First-principles data

SmRe2 (space group P63/mmc); r²SCAN; formation energy from the elements: -0.10 eV per atom
C30H15IN9 (space group P1); r2SCAN+rVV10; formation energy from the elements: 0.22 eV per atom
triclinic Np₂Ba₃O₄N₃ (space group P1̄); r²SCAN; formation energy from the elements: -2.43 eV per atom
Cu2Sb (space group P4/nmm); revTPSS; formation energy from the elements: 0.00 eV per atom; vs measured: formation enthalpy -12.6 kJ/mol (γ)
hexagonal ZrCl₃ (space group P6₃/mcm); BLYP (remark: it relaxed far from the starting structure); formation energy from the elements: -1.88 eV per atom; vs measured: ZrCl3 (phase not stated): formation enthalpy -170.7 kcal/mol (298 K)
MgAl₁.₇₅V₀.₂₅O₄ (space group Fd3̄m), disordered solid solution; r2SCAN+U; formation energy from the elements: -3.25 eV per atom
Y6ZrO12 (space group R-3); r²SCAN; formation energy from the elements: -3.58 eV per atom
LiTe3 (space group P-3c1); r2SCAN+rVV10; formation energy from the elements: -0.44 eV per atom
hexagonal Co₅Y (space group P6/mmm); r²SCAN; formation energy from the elements: -0.08 eV per atom
monoclinic Co₃TeO₈ (space group C2/m); r2SCAN+U+rVV10; formation energy from the elements: -1.00 eV per atom
TlAgSe2 (space group P-31m); LAK; formation energy from the elements: -0.14 eV per atom
triclinic C₁₂H₁₄IN₆O₂S (space group P1̄); r2SCAN+rVV10; formation energy from the elements: -0.19 eV per atom
cubic Sn₂Ni₆Ca₃ (space group Im3̄m); r²SCAN; formation energy from the elements: -0.24 eV per atom
C54-TiSi₂; r2SCAN0; formation energy from the elements: -0.54 eV per atom; vs measured: formation enthalpy -171 kJ/mol (solute-solvent drop calorimetry)
L10 HgPt; PBE0; formation energy from the elements: -0.14 eV per atom
orthorhombic ZnSb; rVV10; formation energy from the elements: -0.03 eV per atom; vs measured: formation enthalpy -4.552 kcal/mol (298 K)
RbOsV2O8 (space group P-1); r²SCAN; formation energy from the elements: -2.12 eV per atom
orthorhombic GaSm (space group Cmcm); r²SCAN; formation energy from the elements: -0.72 eV per atom
Ba4Mn2S4I5 (space group C2); r2SCAN+rVV10; formation energy from the elements: -1.84 eV per atom
orthorhombic Cr₃Sr₄O₁₀ (space group Cmce); r2SCAN+U; formation energy from the elements: -2.71 eV per atom
tetragonal Al₄RhLa₂Ge₂ (space group I4/mmm); r²SCAN; formation energy from the elements: -0.83 eV per atom
monoclinic Re₂Rb₅N₆ (space group C2/c); r²SCAN; formation energy from the elements: -0.41 eV per atom
spinel LiTi2O4 (space group Fd-3m); r2SCAN0; formation energy from the elements: -3.17 eV per atom
tetragonal BiSn₂Ba₅ (space group I4/mcm); r²SCAN; formation energy from the elements: -0.91 eV per atom